- kusachiite (Bi₂CuO₄): PBEsol (remark: not the ground state; doubtful: the moment doesn't fit the electron count, so bands are partly filled on this k-mesh) DOS within ~0.4 eV of E_F 0.167 states/eV per atom, near-E_F spin polarization 46.63 %, largest local magnetic moment (spin contribution) 0.530 Bohr magnetons [experimental value: ordered moment = 0.85 μB (for Cu, by neutron diffraction)]
- Ti2SiAs3 (P-4m2), neutral Si vacancy, 24-atom cell: PBEsol DOS within ~0.4 eV of E_F 0.366 states/eV per atom
- VMo (Pmmn), Ta_{V} center (next to 8 Mo and 6 V), 6.25% Ta substitution: HSE06 DOS within ~0.4 eV of E_F 0.620 states/eV per atom
- Mg2Si (P4/nmm), neutral Si vacancy, 24-atom cell: mBEEF (remark: doubtful) DOS within ~0.4 eV of E_F 0.228 states/eV per atom
- Ta₅Pd (P4/mmm): r2SCAN+SOC DOS within ~0.4 eV of E_F 0.944 states/eV per atom
- YHfNi (P4/nmm): BEEF-vdW DOS within ~0.4 eV of E_F 0.917 states/eV per atom
- CaPdPtGe₂ (I-4m2), Ni_{Pd} center, 1 out of 5: HSEsol DOS within ~0.4 eV of E_F 0.388 states/eV per atom
- WB₄ (Immm): PBEsol DOS within ~0.4 eV of E_F 0.095 states/eV per atom, G_Hill 258.2 GPa, Hill Young's modulus E_H 603.1 GPa, frequency of the highest optical mode at Γ in the computed cell 894.6 cm⁻¹, VRH Poisson's ratio 0.168, longitudinal sound velocity v_l (polycrystalline) 8.514 km s⁻¹